When the (001) surface of TiO2 (P42/mnm) is measured, the ionisation energy is 7.57 eV (single crystal, (001) face, UPS work function plus XPS valence-band edge). At the DFT-HSE06 level, the (001) rutile titanium dioxide surface (P42/mnm) (film thickness 7.4 Å) shows an ionization potential of 6.6 eV. According to DFT-PBEsol, the (11-20) As2GaIn surface (P3m1) (film thickness 8.3 Å) has an ionization potential of 5.1 eV. At the DFT (LDA) level, the (110) GeO4Si surface (C2221) (film thickness 10.0 Å) shows an ionization potential of 8.3 eV. According to PBE+D3(BJ), a two-dimensional crystal of BrPPt (P3m1) (number of layers: 1) (remark: doubtful) has an ionization potential of 5.9 eV. At the revPBE level, the (010) GeSi3 surface (Imm2) (slab thickness 19.2 Å, H-passivated) shows an ionization potential of 4.4 eV. According to DFT (LDA), the (010) surface of Pb3Cd2Se5 (C2/m) (9.0 Å film) has an ionization potential of 4.9 eV. According to DFT-PBE, the (010) HgMg2O4Zn surface (Amm2) (film thickness 12.0 Å) has an ionization potential of 5.5 eV. According to DFT-PBE, the (010) Ga2GeO7Si surface (Cm) (film thickness 8.2 Å) has an ionization potential of 7.6 eV.